Simulation summary

We ran PBE0 on rhombohedral boron subphosphide (R-3m, no. 166) and found that its lattice parameter a is 5.965 Å and its c-axis lattice parameter is 11.791 Å. Measurements on B6P (R-3m) find a = 5.989, c = 11.859 Å (powder X-ray diffraction).

When orthorhombic cadmium orthostannate (Pbam, no. 55) is calculated with PBEsol, the lattice parameter a is 5.569 Å and the b lattice parameter is 9.927 Å. When it is measured, a = 5.546, b = 9.888, c = 3.193 Å (diffraction, on the paper's own axes).

When C-type gadolinia is calculated with optB88-vdW, the lattice parameter a is 10.826 Å. As measured, Gd2O3 (Ia-3) has a = 10.813 Å.

We ran B3LYP on orthorhombic Ba2BiInSe5 (Cmc21, no. 36) and found that its lattice parameter a is 4.393 Å, its b lattice parameter is 19.803 Å and its c-axis lattice parameter is 13.625 Å. As measured, it has a = 4.328, b = 19.117, c = 13.181 Å (293 K, diffraction, on the paper's own axes).

When defect chalcopyrite mercury gallium selenide (I-4, no. 82) is calculated with r2SCAN0, the lattice parameter a is 5.783 Å and the c-axis lattice parameter is 10.808 Å. As measured, it has a = 5.715, c = 10.78 Å (defect chalcopyrite, 298 K).

When Rh2Si (Pnma) is calculated with optB88-vdW, the lattice parameter a is 5.529 Å, the b lattice parameter is 3.963 Å and the c-axis lattice parameter is 7.406 Å. Experimentally, it has a = 5.41, b = 3.93, c = 7.38 Å (X-ray diffraction, on the paper's own axes).

We ran BEEF-vdW on CaZn2 (Imma) and found that its lattice parameter a is 4.617 Å, its b lattice parameter is 7.429 Å and its c-axis lattice parameter is 7.687 Å. Experiment gives it a = 4.591, b = 7.337, c = 7.667 Å (on the paper's own axes).

When orthorhombic ZrGeTe4 (Cmc21, no. 36) is calculated with PBE, the lattice parameter a is 4.027 Å, the b lattice parameter is 17.236 Å and the c-axis lattice parameter is 11.133 Å. As measured, it has a = 3.986, b = 15.95, c = 11.021 Å (orthorhombic layered, single crystal XRD, on the paper's own axes).